Computed values

Experiment gives Cr2GeC (P63/mmc) a shear modulus of 80 GPa (211 MAX phase), a Young's modulus of 200 GPa (polycrystal) and a Poisson's ratio of 0.29 (ultrasound). At the DFT-LDA level, Cr2GeC MAX phase (P63/mmc) shows a shear modulus of a randomly oriented polycrystal of 95.6 GPa, an E (polycrystalline average) of 253 GPa, a polycrystalline Poisson's ratio ν of 0.321, a stiffness matrix element C11 of 352 GPa, a stiffness matrix element C12 of 174 GPa and a stiffness matrix element C13 of 168 GPa.
At the HSE06 hybrid DFT level, magnesium gallium sulfide (MgGa2S4) (#15) (remark: of the electrons alone, at long wavelengths) shows an optical index n of 2.23 and an optical anisotropy Δn of 0.0846.
Measurements on Ta4AlC3 (P63/mmc) find a highest zone-centre phonon of 685 cm⁻¹ (α, highest Raman-active mode, E1g, Raman spectroscopy). At the PBE+D3 level, Ta4AlC3 (P63/mmc) (remark: without LO-TO splitting) shows a highest phonon wavenumber at q = 0 (without LO–TO splitting) of 691 1/cm.
In the lab, Ba2GdNbO6 (I4/m) shows a = 5.994, c = 8.511 Å (tetragonal). At the BLYP level, barium gadolinium niobate double perovskite (#87) shows a lattice parameter a of 6.094 Å and a length of lattice vector c of 8.696 Å.
According to vdW-DF3-opt2, layered LiVO2 (R-3m) (remark: in its own antiferromagnetic order) has a total magnetic moment per atom of 0.00 μB per atom.
Measurements on CaGeO3 (Pnma) find a shear modulus of 109.5 GPa (ultrasonic interferometry with synchrotron X-rays). According to r2SCAN0, CaGeO3 perovskite (Pnma) has a shear modulus of a randomly oriented polycrystal of 127 GPa, an E (polycrystalline average) of 321 GPa, a polycrystalline Poisson's ratio ν of 0.259, a stiffness matrix element C11 of 383 GPa, a stiffness matrix element C12 of 144 GPa and a stiffness matrix element C13 of 122 GPa.
In experiments on I (Cmce), the refractive index is 3.34 (at 1800 nm). According to HSEsol, orthorhombic elemental iodine (remark: of the electrons alone, at long wavelengths) has an optical index n of 2.86 and an optical anisotropy Δn of 2.01.
Experimentally, CuI (F-43m) has a C11 of 45.1 GPa (sphalerite) and a C12 of 30.7 GPa (sphalerite). At the AM05 level, gamma-cuprous iodide shows a shear modulus of a randomly oriented polycrystal of 17.5 GPa, an E (polycrystalline average) of 46.4 GPa, a polycrystalline Poisson's ratio ν of 0.329, a stiffness matrix element C11 of 58.6 GPa, a stiffness matrix element C12 of 38.4 GPa and a stiffness matrix element C13 of 38.4 GPa.
At the r2SCAN+D3 level, palmierite-type barium orthovanadate (remark: without LO-TO splitting) shows a highest phonon wavenumber at q = 0 (without LO–TO splitting) of 876 1/cm.
Experiment gives SrMoO4 (I41/a) a formation enthalpy of -1561.1 kJ/mol (298 K). According to RPA, scheelite-type strontium molybdate(VI) (#88) (at the r2SCAN geometry) has a ΔH_f of -2.65 eV/atom.
Experimentally, Fe3Si (Fm-3m) has a = 5.655 Å (BiF3 type (D03)). According to revPBE+D3, Fe3Si (Fm-3m) has a lattice parameter a of 5.529 Å.
At the an optimally tuned hybrid with spin-orbit coupling level, rubidium copper vanadium sulfide (Rb2CuVS4) (#70) (at the r2SCAN+rVV10 geometry) shows a theoretical energy band gap of 2.87 eV.
When CuGaSe2 (I-42d) is measured, a = 5.6 Å (experimental value quoted from Hahn et al.). At the RPBE level, chalcopyrite CuGaSe2 (I-42d) shows a lattice parameter a of 5.746 Å and a length of lattice vector c of 11.392 Å.
As measured, YbAs (Fm-3m) has a volume of 23.12 Å³/atom (diffraction). At the r2SCAN meta-GGA level, NaCl-type ytterbium monoarsenide shows a mean atomic volume of 24.4 Å3/atom.
In the lab, BaCO3 (Pnma) shows a volume of 15.19 Å³/atom (diffraction). At the BLYP level, witherite (BaCO3) (Pnma) shows a mean atomic volume of 16.4 Å3/atom.
At the r2SCAN+U, corrected for spin-orbit coupling level, manganese tantalum oxide (Mn3Ta2O8) (#88) shows a ΔH_f of -2.68 eV/atom.
At the revTPSS level, CdCl2-type nickel diiodide (remark: it relaxed far from the starting structure) shows a total magnetic moment per atom of 0.67 μB per atom.
According to optB86b-vdW, scheelite-type barium molybdate(VI) (#88) has a stiffness matrix element C33 of 86.0 GPa, a stiffness matrix element C44 of 28.7 GPa and a stiffness matrix element C66 of 34.9 GPa.
At the r2SCAN meta-GGA level, jadarite (LiNaHSiB3O8) shows a binding energy per atom relative to free atoms of 5.91 eV/atom.
Measurements on GaP (F-43m) find a refractive index of 3.31 (typical value). At the PBE+D3 level, cubic gallium monophosphide (remark: of the electrons alone, at long wavelengths) shows an optical index n of 3.22 and an optical anisotropy Δn of 0.000.
Measurements on Nd2Zr2O7 (Fd-3m) find a = 10.661 Å (pyrochlore). At the revPBE+D3 level, pyrochlore neodymium zirconium oxide shows a lattice parameter a of 10.707 Å.
As measured, BeTe (F-43m) has a band gap of 2.8 eV (zinc blende, 300 K, indirect, optical reflection). According to SCAN, B3 beryllium telluride has a theoretical energy band gap of 2.26 eV.
At the DFT-LDA level, BaV2O6·H2O (#19) shows a lattice parameter a of 7.230 Å, a b-axis length of 8.847 Å and a length of lattice vector c of 9.486 Å.
In experiments on CaO (Fm-3m), the electronic permittivity is 3.33 (rocksalt). At the HSEsol level, rock salt calcia (#225) shows an ion-clamped dielectric constant of 3.38.
At the r2SCAN+rVV10 level, tantalum germanide (Ta5Ge3) (#140) shows a ΔH_f of -0.44 eV/atom.
In the lab, YbFe2O4 (R-3m) shows a volume of 12.33 Å³/atom (diffraction). According to r2SCAN+D4, YbFe2O4 (R-3m) has a mean atomic volume of 12.1 Å3/atom.
Experiment gives SiC (F-43m) a C44 of 256 GPa (β, single crystal, 298 K). According to OFR2, 3C-carborundum (#216) has a stiffness matrix element C33 of 389 GPa, a stiffness matrix element C44 of 243 GPa and a stiffness matrix element C66 of 243 GPa.
In the lab, MnSn2 (I4/mcm) shows an ordered moment of 2.33 μB (for Mn). According to DFT (PBE), manganese distannide (MnSn2) (#140) has a Mn spin moment of 2.69 Bohr magnetons.
As measured, EuS (Fm-3m) has a zone-centre LO phonon of 266 cm⁻¹ (300 K). At the vdW-DF2 level, rock salt europium monosulfide (remark: the same as without the splitting, since it is a metal in vdW-DF2) shows a highest vibrational frequency at Γ including longitudinal-transverse optical splitting of 176 1/cm.
At the r2SCANh level, baghdadite (ZrCa3Si2O9) shows a theoretical energy band gap of 6.14 eV.
Experiment gives Mg2Si (Fm-3m) a formation enthalpy of -67 kJ/mol. At the revPBE level, antifluorite dimagnesium silicide shows a ΔH_f of -0.16 eV/atom.
Experimentally, Tl3AsSe3 (R3m) has a = 9.8, c = 7.08 Å. At the revPBE level, Tl3AsSe3 (R3m) (remark: it relaxed far from the starting structure) shows a lattice parameter a of 10.592 Å and a length of lattice vector c of 7.948 Å.